Simulation summary

crystal; symmetry; case; method; volume [Å³/atom]; measured
rhombohedral HgZn₄Se₂Te₃; R3m, #160; uniaxially strained by +2.4% along [112̄0]; r2SCAN+D4; 27.4; -
β-GaTe; -; -; r2SCAN+D3(BJ); 30.3; GaTe (C2/m): volume = 29.94 Å³/atom (diffraction)
GeSi3C3Sn; R3m; -; PBEsol; 13.8; -
rhombohedral AuVO₃; R3̄, #148; -; r2SCAN+rVV10; 12.0; -
rhombohedral HgZn₃S₃Te; R3m, #160; -; Stillinger-Weber (force field); 23.0; -
orthorhombic Ba₂WO₅; Pnma, #62; -; r²SCAN; 15.3; -
monoclinic Nb₄TaTi₃Si₄; C2/m, #12; -; r²SCAN; 16.0; -
tetragonal WPt₂; I4/mmm, #139; -; r2SCAN+SOC; 15.5; -
monoclinic ordered Ta₀.₅Nb₀.₅Pd₅; C2/m, #12; -; r²SCAN; 15.2; -
rhombohedral Mg₂CdZn₂Se₅; R3m, #160; under biaxial strain of +0.5% in the (0001) plane; PET-OMat-S (machine-learned potential); 26.3; -
tetragonal BaPdSnSi₂; I4mm, #107; -; MACE-MPA-0 (machine-learned potential); 22.9; -
IrRhZnAl; F-43m; -; OFR2; 13.3; -